Crystal & Space group & System & Theory & Remark & Result & experiment \\
\hline
MgCd2Zn3O6 & Cm & at 15 GPa & r²SCAN & - & volume 12 Å³ per atom & - \\
YAl7N8 & P4/mmm, #123 & at 3 GPa & HSE06@PBE & doubtful: the step to a band edge, which was taken from another method's bands, may not hold here & calculated band gap 1.6 eV & - \\
FeCo3Ni & Cm, #8 & -1.5% biaxial strain in the (001) plane & EAM (force field) & - & energy relative to the unstrained cell 3.123 meV/atom; mean in-plane stress, positive in tension -3.223 GPa & - \\
Zn2Bi & P6/mmm, #191 & - & GGA-PBE & - & volume 22 Å³ per atom & - \\
LaLuO3 & P3m1, #156 & +2% biaxial strain in the (0001) plane, other dimensions held & DFT-LDA & - & calculated smallest direct gap 4.184 eV & unstrained LaLuO3 (perovskite, Pnma): optical gap 5.6 eV \\
InS & P63/mmc, #194 & - & PBE+D3(BJ) & - & volume 26 Å³ per atom & InS (Pnnm): volume 23.29 Å³/atom (diffraction) \\
SnSi5Ge6 & Pm, #6 & - & DFT-LDA & doubtful & mean electron effective mass 0.26 electron masses & - \\
In6PAs5 & P3m1 & - & PET-OMAD-S (machine-learned potential) & without LO-TO splitting & highest zone-center phonon frequency 310 cm⁻¹ & - \\
Mg6GaSn & P4/mmm, #123 & - & DFT-LDA & - & volume 21 Å³ per atom & - \\
HfSiO4 & I41/amd, #141 & +3.6% uniaxial strain along [100], other dimensions held & GGA-PBE & - & calculated smallest direct gap 5.366 eV & - \\
Au5PdSn6 & P-3m1, #164 & - & SevenNet-0 (machine-learned potential) & - & elastic constant C44 12.66 GPa & - \\
TiMoIr3Co3 & P-4m2, #115 & +1% biaxial strain in the (001) plane & PET-MAD-S 1.6 (machine-learned potential) & - & energy relative to the unstrained cell 3.500 meV/atom; mean in-plane stress, positive in tension 4.268 GPa & - \\
zinc blende ZnS & F-43m, #216 & - & DFT-LDA & - & mean electronic relative permittivity 6.122; long-wavelength refractive index (mean over directions) 2.474; birefringence (extraordinary less ordinary index) 0.000 & electronic permittivity 5.2 (sphalerite), refractive index 2.3 (β, 300 K); ZnS (wurtzite, P63mc): size of the birefringence 0.004 (single crystal, at 1400 nm) \\
SiZrO4 & P-4m2, #115 & - & GGA-PBE & - & formation energy -2.5 eV per atom & SiZrO4 (phase not stated): formation enthalpy -3.5147 eV/atom (298 K) \\
SbFeO3 & P4mm, #99 & - & GGA-PBEsol & not the ground state & formation energy -1.1 eV per atom & - \\
CrFeCoCu & F-43m, #216 & - & PET-OMat-S (machine-learned potential) & - & formation energy 0.3 eV per atom & - \\